DFT results

Within DFT-PBE, wurtzite InAs [P63mc] (+2% biaxial strain in the (0001) plane, other dimensions held) (remark: without LO-TO splitting) is found to have a highest-frequency Γ mode without LO–TO splitting of 186 cm-1. In the lab, InAs (P63mc) shows a highest zone-centre phonon of 217.2 cm⁻¹ (nanostructure, 78 K, Raman scattering). Within SevenNet-l3i5 (machine-learned potential), ScYAl2O6 [P4/mmm] (remark: without LO-TO splitting) is found to have a highest-frequency Γ mode without LO–TO splitting of 818 cm-1. Cd6S5Se [Cm] was studied in Stillinger-Weber (force field) (remark: without LO-TO splitting), where its highest-frequency Γ mode without LO–TO splitting equals 378 cm-1. Within DFT-PBE, rock-salt InN [Fm-3m] (+1.6% uniaxial strain along [001], other dimensions held) (remark: without LO-TO splitting) is found to have a highest-frequency Γ mode without LO–TO splitting of 254 cm-1. In the lab, InN (F-43m) shows a highest zone-centre phonon of 457 cm⁻¹ (film, Raman scattering). MoWS4 [P-6m2] (-1% (0001) biaxial strain) was studied in GFN1-xTB (tight binding) (remark: doubtful: it relaxed to a cell whose proportions differ from the given one's by over 8%; without LO-TO splitting), where its highest-frequency Γ mode without LO–TO splitting equals 451 cm-1. Hg2Zn3S2Se3 [R3m] was studied in Stillinger-Weber (force field) (remark: without LO-TO splitting), where its highest-frequency Γ mode without LO–TO splitting equals 427 cm-1. Zn6SnO8 [Fm-3m] was studied in DFT (r2SCAN) (remark: without LO-TO splitting), where its highest-frequency Γ mode without LO–TO splitting equals 608 cm-1. Within PET-MAD-S 1.6 (machine-learned potential), Al6N5As [P3m1] (remark: without LO-TO splitting) is found to have a highest-frequency Γ mode without LO–TO splitting of 832 cm-1. Within CHGNet 0.3.0 (machine-learned potential), Li2TiWO6 [Pmm2] (remark: without LO-TO splitting) is found to have a highest-frequency Γ mode without LO–TO splitting of 815 cm-1. In8P7As [R3] was studied in GFN1-xTB (tight binding) (remark: without LO-TO splitting), where its highest-frequency Γ mode without LO–TO splitting equals 347 cm-1. Cs2K3AgO2Te [P-4m2] was studied in DFT-PBEsol (remark: without LO-TO splitting), where its highest-frequency Γ mode without LO–TO splitting equals 524 cm-1. beta-Sn [I41/amd] was studied in PW91 (remark: without LO-TO splitting), where its highest-frequency Γ mode without LO–TO splitting equals 124 cm-1. In experiments on it, the highest zone-centre phonon is 126.6 cm⁻¹ (β-Sn, Γ5 mode, zero-pressure value of fit to pressure data, Raman spectroscopy). ScCu2AlO4 [P-3m1] was studied in SevenNet-l3i5+D3(BJ) (machine-learned potential) (remark: without LO-TO splitting), where its highest-frequency Γ mode without LO–TO splitting equals 769 cm-1. hcp Ru [P63/mmc] was studied in PET-MAD-S 1.6 (machine-learned potential) (remark: without LO-TO splitting), where its highest-frequency Γ mode without LO–TO splitting equals 228 cm-1. ZrCl4 [P2/c] (-4.5% uniaxial strain along [010]) was studied in PBE+D3(BJ) (remark: without LO-TO splitting), where its highest-frequency Γ mode without LO–TO splitting equals 397 cm-1. SnSiGe2 [P-4m2] was studied in GFN1-xTB (tight binding) (remark: without LO-TO splitting), where its highest-frequency Γ mode without LO–TO splitting equals 331 cm-1. Within PBE+D3(BJ), MoSeS [P-3m1] (+2.4% (0001) biaxial strain) (remark: without LO-TO splitting) is found to have a highest-frequency Γ mode without LO–TO splitting of 430 cm-1. In experiments on MoSeS (Janus 2H-type monolayer, P3m1), the highest zone-centre phonon is 441 cm⁻¹ (monolayer, 298 K, Raman). MgBi2TiS6 [R3] was studied in DFT-PBEsol (remark: without LO-TO splitting), where its highest-frequency Γ mode without LO–TO splitting equals 342 cm-1. VMo3N4 [P2/m] was studied in PET-MAD-S 1.6 (machine-learned potential) (remark: without LO-TO splitting), where its highest-frequency Γ mode without LO–TO splitting equals 576 cm-1. RbPb2PBr2 [P-6m2] (+2% (0001) biaxial strain) was studied in DFT (r2SCAN) (remark: without LO-TO splitting), where its highest-frequency Γ mode without LO–TO splitting equals 206 cm-1. Ba2CaSn3O9 [Cmmm] was studied in MACE-MPA-0 (machine-learned potential) (remark: without LO-TO splitting), where its highest-frequency Γ mode without LO–TO splitting equals 720 cm-1. Sn3N4 [I-43d] was studied in PET-OMAD-S+D3(BJ) (machine-learned potential) (remark: without LO-TO splitting), where its highest-frequency Γ mode without LO–TO splitting equals 703 cm-1. InOBr [Pmmn] (+1.5% uniaxial strain along [010]) was studied in vdW-DF-cx (remark: without LO-TO splitting), where its highest-frequency Γ mode without LO–TO splitting equals 575 cm-1. hexagonal CrSi2 (-1.2% [0001] uniaxial strain) was studied in DFT-PBE (remark: without LO-TO splitting), where its highest-frequency Γ mode without LO–TO splitting equals 476 cm-1. In the lab, unstrained CrSi2 (P6422) shows a highest zone-centre phonon of 456 cm⁻¹ (single crystal, 295 K, circularly polarised Raman). Within DFT-PBEsol, paratellurite (TeO2) (-2.4% [110] uniaxial strain) (remark: without LO-TO splitting) is found to have a highest-frequency Γ mode without LO–TO splitting of 729 cm-1. In the lab, unstrained TeO2 (alpha-TeO2 tetragonal, P41212) shows a highest zone-centre phonon of 784 cm⁻¹ (single crystal, polarized Raman). Within DFT-PBE, KYHf2O6 [Fm-3m] (remark: without LO-TO splitting) is found to have a highest-frequency Γ mode without LO–TO splitting of 867 cm-1. Within DFT-PBEsol, MgZn4O5 [C2/m] (-1.5% biaxial strain in the (001) plane, other dimensions held) (remark: without LO-TO splitting) is found to have a highest-frequency Γ mode without LO–TO splitting of 523 cm-1. Within DFT (LDA), PbCdSSe [Pmm2] (remark: without LO-TO splitting) is found to have a highest-frequency Γ mode without LO–TO splitting of 244 cm-1. Within SevenNet-l3i5 (machine-learned potential), ScY2AlO6 [R3] (on the lattice of ScIn2AlO6) (remark: without LO-TO splitting) is found to have a highest-frequency Γ mode without LO–TO splitting of 694 cm-1. Within DFT (LDA), Cu2ScGaO4 [P-3m1] (remark: without LO-TO splitting) is found to have a highest-frequency Γ mode without LO–TO splitting of 766 cm-1. NaBiSSe [R3m] was studied in DFT-PBE (remark: without LO-TO splitting), where its highest-frequency Γ mode without LO–TO splitting equals 216 cm-1. MgI2 [R-3m] was studied in PBEsol+D3(BJ) (remark: without LO-TO splitting), where its highest-frequency Γ mode without LO–TO splitting equals 287 cm-1.